First-principles data

AlTa3Co8 intermetallic (P3m1) / DFT (PBE) (remark: doubtful: it includes the strain energy of another functional's geometry) / formation energy from the elements: -0.19 eV per atom
FePdB (iron palladium boride) (Cm) / MACE-MPA-0 (machine-learned potential) / B0: 212 GPa
In2GaAlO6 (R3), +1.5% biaxial strain in the (11-20) plane / DFT (PBEsol) / V/N: 10.8 Å^3/atom
MgZnSe2 (P3m1), +0.75% uniaxial strain along [0001] / SevenNet-l3i5 (machine-learned potential) / ΔE vs. the undeformed cell: 0.310 meV atom⁻¹ / axial stress under uniaxial loading (tensile positive): 0.524 GPa
InB2AlP4 (Amm2), uniaxial [001] strain of -1% / DFT (PBEsol) (remark: doubtful: the gap is so narrow that the bands may be inverted) / hole effective mass mh* harmonically averaged over directions: 0.259 m_0
MnRu2Al intermetallic (I4/mmm), -2% isotropic strain within the (001) plane / r²SCAN+rVV10 / near-Fermi-level density of states (DOS, window half-width ≈ 0.4 eV): 0.436 states/eV per atom / highest spin magnetic moment among all atomic sites: 2.792 μB
high quartz (SiO2), +1% isotropic strain within the (10-10) plane / DFT (PBEsol) / V/N: 14.0 Å^3/atom; vs measured: unstrained SiO2 (P6222): volume = 13.23 Å³/atom (diffraction)
Sr2Pt5Mg5 intermetallic (Amm2) / PET-OMAD-S (machine-learned potential) / formation energy from the elements: -0.63 eV per atom
ScGe2TaS6 (Fm-3m) / PET-OMat-S (machine-learned potential) / formation energy from the elements: -0.36 eV per atom
CdSnO2 (cadmium tin oxide) (P4mm) / PBE+D3(BJ) / V/N: 17.0 Å^3/atom
PdRu3GeSi3 (Pm) / DFT (PBEsol) / V/N: 13.8 Å^3/atom
Sr2SnNbO6 (Pmm2) / SevenNet-0 (machine-learned potential) (remark: doubtful) / Hill shear modulus: 69.87 GPa / polycrystalline Young's modulus (Hill): 179.8 GPa / Poisson's ratio (Voigt–Reuss–Hill average): 0.286 / vL (polycrystal): 6.375 km/s / transverse wave speed cT in a polycrystalline solid: 3.487 km/s / θD from elastic constants: 480.9 K
Zr2P3I3 (Pm) / PET-OMat-S (machine-learned potential) (remark: doubtful: it includes the strain energy of another functional's geometry) / formation energy from the elements: -0.52 eV per atom
B2 MgAg, pressure: 2 GPa / r²SCAN+rVV10 / V/N: 17.3 Å^3/atom; vs measured: MgAg (Pm-3m) at ambient pressure: volume = 16.85 Å³/atom (diffraction)
NaSn3 (Pm-3m) / DFT (PBEsol) (remark: doubtful) / near-Fermi-level density of states (DOS, window half-width ≈ 0.2 eV): 0.431 states/eV per atom / average electron speed at the Fermi level: 7.102 10⁵ m/s
Cs4MgAs2Cl12 (R-3m), +1% biaxial strain in the (10-10) plane, other dimensions held / DFT (PBEsol) / average nearest-neighbor distance: 2.652 Å / shortest As nearest-neighbour distance: 2.322 Å / distance from As to its farthest first-shell neighbor: 2.322 Å
CSi7 (Amm2) / DFT (PBEsol) / distance from C to its farthest first-shell neighbor: 2.114 Å
NaKHgTe2 (sodium potassium mercury telluride) (P-4m2) / AM05 (remark: doubtful: it relaxed to a cell whose proportions differ from the given one's by over 8%; without LO-TO splitting) / ω_max(Γ): 168 cm-1
YAlO3 (yttrium aluminum oxide) (R32), pressure: 4 GPa / DFT (PBEsol) / εs: 17.5; vs measured: YAlO3 (Pnma) at ambient pressure: static permittivity = 15.7 (at microwave frequency)
Cu2In3Sn intermetallic (Amm2), pressure: 4.5 GPa / DFT (r2SCAN) / V/N: 19.6 Å^3/atom
HfSiO4 (Ima2), pressure: 3 GPa / DFT (PBEsol) / electron band mass: 0.94 m_0
WCrN2 (tungsten chromium nitride) (P3m1), constrained to the WMoN2 lattice / DFT (PBE) / total magnetic moment per atom: 0.48 μB per atom
tetragonal HfO2, -3% isotropic strain within the (001) plane / GW (G₀W₀@PBE) / calculated band-gap energy: 6.29 eV; vs measured: unstrained HfO2 (phase not stated): band gap = 5.8 eV
Ga4TeSeS2 (P3m1) / PBE+D3(BJ) / V/N: 24.4 Å^3/atom
Au2In6Bi intermetallic (P-3m1) / SevenNet-0 (machine-learned potential) / B0: 38 GPa
YScAuGa intermetallic (P-42m) / PET-OMAD-S (machine-learned potential) / Γ-point frequency of the computational cell's topmost phonon branch: 219.1 cm-1 / ΔE vs. F-43m order: -1.735 meV atom⁻¹
Cd4Se3Te (Cm), shear strain of +2.25% between the [010] and [100] directions / SCAN / electron band mass: 0.08 m_0
NiO (nickel oxide), 2D sheet / HSE03 (remark: doubtful: this k-mesh is coarse for a metal) / work function φ: 5.07 eV
Y2SiGeO7 (Cm), -3% [010] uniaxial strain, lateral dimensions fixed / DFT (r2SCAN) / ΔE vs. the undeformed cell: 7.500 meV atom⁻¹ / axial stress under uniaxial loading (tensile positive): -5.441 GPa
InAlB2N4 (R3m) / PET-MAD-S 1.6 (machine-learned potential) / formation energy from the elements: -0.51 eV per atom
TiPtSi2 (titanium platinum silicide) (Pmn21) / PET-OMAD-S (machine-learned potential) / Hill shear modulus: 62.24 GPa / polycrystalline Young's modulus (Hill): 166.2 GPa
ZrTaNb4N6 (zirconium tantalum niobium nitride) (P3m1), pressure: 15 GPa / PET-OMAD-S (machine-learned potential) / V/N: 10.2 Å^3/atom